{"formula": "rutile TiO2", "case": "-1.5% biaxial strain in the (001) plane", "xc": "PBE", "lowest ω_opt(Γ) (< 0 if imaginary) [cm-1]": -47.91, "mean clamped-ion dielectric constant": 8.004, "polarization-averaged long-wavelength refractive index": 2.829, "measured": "unstrained TiO2 (rutile, P42/mnm): electronic permittivity = 7.37 (weighted mean over directions), refractive index = 2.616 (at 589 nm, lower of two principal indices)"}
{"formula": "TaO2F", "sg": "P42/mmc", "case": "-1.6% biaxial strain in the (100) plane", "xc": "PBEsol", "energy relative to the unstrained structure [meV atom⁻¹]": 15.43, "mean in-plane stress (negative in compression) [GPa]": -10.19}
{"formula": "BaTiO3", "sg": "Amm2", "case": "+1.2% biaxial strain in the (100) plane", "xc": "r2SCAN", "volume [A^3/atom]": 13, "measured": "unstrained BaTiO3 (Amm2): volume = 12.85 Å³/atom (diffraction)"}
{"formula": "Ga3ScO6", "sg": "R-3", "case": "R-3 order with 50% unlike pairs", "xc": "r2SCAN+D3(BJ)", "formation enthalpy [eV/atom]": -2.5}
{"formula": "51R-SiC", "sg": "R3m", "xc": "Vashishta (force field)", "volume [A^3/atom]": 10, "measured": "volume = 10.34 Å³/atom (51-layer polytype, diffraction)"}
{"formula": "AlInAsSb", "sg": "P3m1", "xc": "PBEsol", "volume [A^3/atom]": 29}
{"formula": "Al2SbAs", "sg": "P-4m2", "xc": "PBE", "me* [mₑ]": 0.11}
{"formula": "Fe2LaSbO6", "sg": "R32", "case": "on the lattice of LaSc2SbO6", "xc": "r2SCAN", "magnetic moment per atom [μ_B/atom]": 1.0}
{"formula": "MoW3S5Se3", "sg": "Pm", "xc": "PBE+D3(BJ)", "unit-cell edge length a [Å]": 5.534, "b-axis lattice constant [Å]": 3.197, "unit cell dimension c [Å]": 12.38, "mass per unit volume [g/cm^3]": 7.918, "mean distance to the closest neighbouring atom [Å]": 2.436, "cell angle beta (conventional cell) [deg]": 90.03}
{"formula": "TiCoNiSi6", "sg": "P3m1", "xc": "PBEsol", "volume [A^3/atom]": 14}
{"formula": "MoNbS4", "sg": "P-6m2", "xc": "PBE", "remark": "doubtful: it includes the strain energy of another functional's geometry", "formation enthalpy [eV/atom]": -1.0}
{"formula": "NiAs-type VP", "sg": "P63/mmc", "xc": "PBE", "density of states within about 0.2 eV of the Fermi energy [states/eV per atom]": 0.594, "Fermi velocity averaged over the Fermi surface [10⁵ m/s]": 2.613}
{"formula": "B2NP", "sg": "Cm", "case": "-0.75% biaxial strain in the (001) plane", "xc": "MACE-MPA-0 (machine-learned potential)", "volume [A^3/atom]": 9}
{"formula": "Al2PAs", "sg": "P-4m2", "case": "on the lattice of Ga2PAs", "xc": "PBEsol", "remark": "without LO-TO splitting", "highest Γ-point phonon frequency [cm-1]": 422}
{"formula": "Si2N2O", "sg": "Cmc21", "case": "+3% biaxial strain in the (001) plane", "xc": "MACE-MPA-0 (machine-learned potential)", "energy relative to the unstrained structure [meV atom⁻¹]": 24.00, "mean in-plane stress (negative in compression) [GPa]": 10.40}
{"formula": "TaScO4", "sg": "P-4m2", "case": "on the lattice of YTaO4", "xc": "GW (G₀W₀@PBE)", "computed minimum direct energy gap [eV]": 3.903}